HSE06+D3 gives ZnThAsN (space group P4/nmm) an enthalpy of formation of -1.30 eV/atom.
r2SCAN meta-GGA gives GdLiO<sub>2</sub> (space group R-3m) an enthalpy of formation of -3.00 eV/atom.
GGA-PBE gives the (100) surface of Lu2Ru (space group I4/mcm) a γ<sub>surf</sub> of 1.15 J/m².
r2SCAN+rVV10 gives AcSBr (space group Pnma) a magnetic moment of 0.00 Bohr magnetons per atom.
rev-vdW-DF2 gives Pb7BeI16 (space group Cm) (no spin) an average volume per atom of 41.9 A^3/atom.
GGA-PBE predicts that the (10-11) surface of IrSi (space group P63/mmc) (remark: perhaps lowered by a distortion) has a γ<sub>surf</sub> of 1.50 J/m².
r2SCAN meta-GGA predicts that CuThGeP (space group P4/nmm) has an average volume per atom of 19.2 A^3/atom.
r2SCAN meta-GGA predicts that Si: the Si(001) surface with 2 Cl and 2 H added, structure abbc45 has an E − E<sub>initial</sub> of -1.99 eV.
the learned potential PET-MAD, at its own relaxed structure and not DFT's gives Tl<sub>2</sub>Hf<sub>2</sub>B (space group P-3m1) a V<sub>0</sub> (MLIP-relaxed structure) of 20.40 A^3/atom, an E<sub>f</sub> (MLIP energies, MLIP-relaxed geometries) of -0.292 eV/atom and a MLIP energy above competing phases (MLIP-relaxed structures) of 84 meV atom⁻¹.
Experiment gives AgGaO2 (R-3m) a band gap of 2.38 eV (α, delafossite). r2SCAN+rVV10 predicts that α-silver gallium oxide (space group R-3m) has a calculated energy band gap of 1.10 eV.
VASP (PBEsol with hybrid band edges) predicts that P-doped ZnTe (10^20.3 cm⁻³) grown at 1000 °C with an anion share of 0.4 has a log10 p (cm^-3) of 20.18, a common logarithm of the compensating charge per cubic centimetre of 19.6 and a chemical potential excess over saturation of 0.537 eV.
Our DFT code (PBEsol) gives SiO2: α-quartz with 1 B, 2 O and 1 H added, structure b17130 an E − E<sub>initial</sub> of -0.13 eV.
r2SCAN meta-GGA gives Pb2Zn(BO3)2 (space group R-3) a maximum eigenvalue of the hole effective-mass tensor of 2.98 m_0, a separation ΔE between the top valence band and the next lower band at the hole band edge of 0.62 eV, a smallest vertical gap to the next band up among states near the conduction band edge of 1.16 eV, a minimum VB1–VB2 splitting over states near the VBM of 0.30 eV, an absolute CBM offset between spin channels of 0.00 eV and a splitting between the spin-up and spin-down valence band maxima of 0.00 eV.
r2SCAN+rVV10 gives PtLaGe (space group I4<sub>1</sub>md) an average volume per atom of 22.8 A^3/atom.
r2SCAN+rVV10 gives Cs3Cu2I5 (space group Pnma) an E<sub>ST</sub> (hole) of 0.32 eV and a self-trapped hole level depth of 0.72 eV.
HSE06+D3 predicts that Ga<sub>2</sub>CdSe<sub>2</sub>S<sub>2</sub> (space group C2) has a calculated minimum direct energy gap of 2.85 eV, a ρ<sub>calc</sub> of 4.83 g/cm^3 and an energy above the convex hull of competing phases of 3 meV atom⁻¹.
r2SCAN meta-GGA gives Zr2Sn2C (space group P63/mmc) an average volume per atom of 19.8 A^3/atom.
In experiments on WAlO4 (C2/m), the volume is 9.78 Å³/atom (diffraction). r2SCAN meta-GGA predicts that WAlO<sub>4</sub> (space group C2/m) (spin polarization neglected) has an average volume per atom of 9.9 A^3/atom.
vdW-DF-cx gives HfSe3 (space group P21/m) an interlayer slip barrier per unit area of 2.36 meV/Å^2 and a sliding barrier ΔE<sub>slide</sub> (larger value if there are two inequivalent gaps) of 2.36 meV/Å^2.
r2SCAN meta-GGA gives NbNiBa<sub>2</sub>O<sub>6</sub> (space group Fm-3m) a ρ<sub>calc</sub> of 6.72 g/cm^3, an energy above the convex hull of competing phases of 70 meV atom⁻¹, an E<sub>coh</sub> of 5.86 eV/atom and an electronic density of states at the Fermi level N(E<sub>F</sub>) of 0.15 per eV per atom.
r2SCAN+rVV10, averaged at 300 K gives aluminum arsenate (space group Cmmm) a ⟨m<sub>h</sub>*⟩ of 1.34 m_0.
VASP (PBEsol with hybrid band edges) predicts that CuAlS<sub>2</sub>:Mg (N_Mg = 10^15 cm⁻³, T<sub>growth</sub> = 350 °C, anion share = 1, Cu share = 0.86) has a common logarithm of the compensating charge per cubic centimetre of 15.41 and a chemical potential excess over saturation of -0.539 eV.
HSE06 hybrid DFT gives lithium zinc germanate (space group I-4) a calculated minimum direct energy gap of 5.03 eV.
B3LYP-D3(BJ) saddle energies with OrbMol vibrations in transition-state theory and a hole-coating simulation predicts that GeH2(OMe)(NH2), 200 °C has a base-10 logarithm of the exposure in Pa·s needed to coat the hole of 3.49.
r2SCAN+rVV10 predicts that chalcopyrite magnesium silicon phosphide(2 1 1) surface (remark: may be polar) has a γ<sub>surf</sub> of 1.26 J/m².
r2SCAN meta-GGA predicts that Ni<sub>7</sub>Sb<sub>2</sub> (space group C2/m) has a ρ<sub>calc</sub> of 9.81 g/cm^3, an energy above the convex hull of competing phases of 44 meV atom⁻¹, an E<sub>coh</sub> of 4.25 eV/atom and an electronic density of states at the Fermi level N(E<sub>F</sub>) of 0.68 per eV per atom.
GGA-PBE predicts that the (100) surface of rock-salt TiC (space group Fm-3m) has a non-dissociative adsorption energy of H<sub>2</sub> calculated with the PBE functional of -0.07 eV and a PBE final-state energy E<sub>FS</sub> for H<sub>2</sub> dissociation into adjacent fragments of 0.69 eV.
r2SCAN meta-GGA gives Y2NiSi2 (space group C2/m) (remark: the magnetic order is undecided) a magnetic moment of 0.13 Bohr magnetons per atom.
Experimentally, WS2 (P63/mmc) has a band gap of 1.35 eV (2H, bulk). HSE06 hybrid DFT gives 2H-WS2 (space group P63/mmc) a calculated energy band gap of 1.60 eV.
DD-r2SCANH gives CF-type monocalcium aluminate a DD-r2SCANH minimum direct gap minus fundamental gap of 0.00 eV.
HSE (33% exact exchange) defect energies with mass action predicts that CuInSe<sub>2</sub>:Mg (N_Mg = 10^19.9 cm⁻³, T<sub>growth</sub> = 950 °C, anion share = 0.95, Cu share = 1) has a log10 p (cm^-3) of 19.83, a common logarithm of the compensating charge per cubic centimetre of 19.35 and a chemical potential excess over saturation of -0.257 eV.
band alignment in G0W0 (on r2SCAN's bands) predicts that lithium metaplumbate(1 0 -1) surface (space group C2/c) has a quasiparticle ionisation energy (IE) from G_0W_0 of 6.83 eV and an EA (G0W0, most stable surface) of 4.23 eV.